Simulation summary

| crystal | space group | system | theory | remark | calculated E_g [eV] | experiment |
|---|---|---|---|---|---|---|
| cubic perovskite AgMgF3 | Pm-3m | - | HSE06@PBE | - | 4.08 | - |
| Ga4N3P | Imm2 | - | HSE06@PBE | - | 1.05 | - |
| TlSe-type STl | - | at 2 GPa | GGA-PBE | - | 0.30 | STl (I4/mcm) at ambient pressure: band gap = 0.9 eV |
| MgN2Si | P3m1 | - | GW (G₀W₀@LDA) | - | 2.93 | MgN2Si (wurtzite-type superstructure, orthorhombic, Pna21): band gap = 5.6 eV (powder, X-ray absorption and emission spectroscopy) |
| SnGeS2 | Pmn21 | - | HSE06@PBE | - | 1.27 | - |
| BN2Sb | C2/m | -1.2% biaxial strain in the (100) plane | rVV10 | doubtful: the gap is so narrow that the bands may be crossed or inverted | 0.10 | - |
| Pb3S2Se | Cmmm | - | GGA-PBE | doubtful: the cells may differ in a second way, such as a distortion that only some of them made, so their differences needn't come from the stated change | 0.40 | - |
| half-Heusler PdSnZr | - | - | GGA-PBEsol | - | 0.50 | - |
| As4OsRu | P2/m | +0.75% uniaxial strain along [001] | GGA-PBEsol | - | 0.42 | - |
| trigonal GeSb4Te7 | - | +1% biaxial strain in the (0001) plane | DFT-LDA | doubtful: the gap is so narrow that the bands may be crossed or inverted | 0.05 | GeSb4Te7 (amorphous): optical gap = 0.5 eV (film, optical transmission) |
| CoNbS4 | - | sheet, +1.5% uniaxial strain along a shortest lattice vector, other dimensions held | HSE06 hybrid DFT | doubtful: the step to a band edge, which was taken from another method's bands, may not hold here | 1.19 | - |
| ordered Ga0.5Sc0.5N | P-4m2 | - | GW (G₀W₀@PBEsol) | - | 2.97 | - |
| Ba2InSbSe5 | Cmc2_1 | +1.5% uniaxial strain along [001] | PBE+D3(BJ) | - | 0.83 | unstrained Ba2InSbSe5 (Cmc21): band gap = 1.92 eV (powder) |
| Fe3O4 | F-43m | - | GGA-PBEsol | - | 0.00 | - |
| B2MnTa | Amm2 | +1.5% biaxial strain in the (010) plane | r2SCAN meta-GGA | - | 0.00 | - |
| CaLiP | P-62m | - | GW (G₀W₀@PBE) | - | 2.52 | - |
| CdCu2Zr | Fm-3m | - | SCAN | - | 0.00 | - |
| ordered Ge0.25Si0.75O2 | C2/m | +0.5% biaxial strain in the (100) plane | revPBE+D3(BJ) | - | 3.63 | - |
| TiPBr | P-6m2 | +0.75% biaxial strain in the (0001) plane | vdW-DF2 | doubtful: so small a gap may close between the k-points | 0.10 | - |
| Th2Sn3Bi3 | R-3m | -1.5% uniaxial strain along [0001] | GGA-PBEsol | - | 0.00 | - |
| BeBr2 | Ibam | - | r²SCAN+D3(BJ) | - | 5.93 | - |
| half-Heusler BiPdYb | - | - | SCAN | 4f levels left out | 0.00 | - |
| Li2TaSbO6 | P4/m | - | PW91 | - | 1.66 | - |
| HfO8Si2Sn | I-4m2 | - | GGA-PBE | - | 2.62 | - |